First-principles data

YNi2Al (P4/mmm) | r2SCAN | DOS within ~0.2 eV of E_F: 0.582 states/eV per atom | average Fermi velocity: 4.819 10⁵ m/s | direction-averaged ω_p: 5.532 eV | ħω_p,ab: 5.413 eV | bare c-axis plasma frequency ω_p,c: 5.763 eV | direction-averaged ρλ: 9.184 10⁻¹⁶ Ω m²
MnCo3 (R-3m) | HISS | DOS within ~0.2 eV of E_F: 0.108 states/eV per atom | spin polarisation of the electronic states near the Fermi level: 96.86 % | largest on-site spin moment: 4.136 μ_B; vs measured: Co0.75Mn0.25 (alloy, Fm-3m): ordered moment 0.6 μB (for Co, average moment)
A15 V3Pt (Pm-3n) | r2SCAN | DOS within ~0.2 eV of E_F: 1.371 states/eV per atom
BaCuSi (P6_3/mmc) | AM05 | DOS within ~0.2 eV of E_F: 0.691 states/eV per atom
Ba2CuO3 (Immm), +1.5% (001) biaxial strain, out-of-plane dimension fixed | HSE06 | DOS within ~0.2 eV of E_F: 0.090 states/eV per atom | E_strain: 4.390 meV/atom | mean in-plane stress (negative in compression): 2.653 GPa
MnNiO2 (Cmmm), under an applied pressure of 12 GPa | MN15-L (remark: doubtful) | DOS within ~0.2 eV of E_F: 0.399 states/eV per atom | spin polarisation of the electronic states near the Fermi level: -36.80 % | largest on-site spin moment: 4.485 μ_B
Hf2Se3Te (P3m1), uniaxially strained by -2.25% along [1-100], zero transverse strain | r2SCAN | DOS within ~0.2 eV of E_F: 0.156 states/eV per atom
MnIn (P6/mmm) | HSE06 | DOS within ~0.2 eV of E_F: 0.445 states/eV per atom | spin polarisation of the electronic states near the Fermi level: -26.04 % | largest on-site spin moment: 4.250 μ_B
FeGaSi (F-43m), on the lattice of FeGaGe | r2SCAN (remark: doubtful: the cells may be in different spin or electronic states, so their differences needn't come from the stated change) | DOS within ~0.2 eV of E_F: 0.400 states/eV per atom | average Fermi velocity: 7.297 10⁵ m/s
RuAl3 (P-3m1) | vdW-DF-cx | DOS within ~0.2 eV of E_F: 0.562 states/eV per atom
GaAlNAs (P222_1), (010) plane strained biaxially by +2% | LDA (remark: doubtful: the average over energy may be far from the value at the Fermi level itself, and can even change the other way) | DOS within ~0.2 eV of E_F: 0.165 states/eV per atom
LaReSi2 (Cmcm), on the lattice of LaMnSi2 | r2SCAN | DOS within ~0.2 eV of E_F: 0.521 states/eV per atom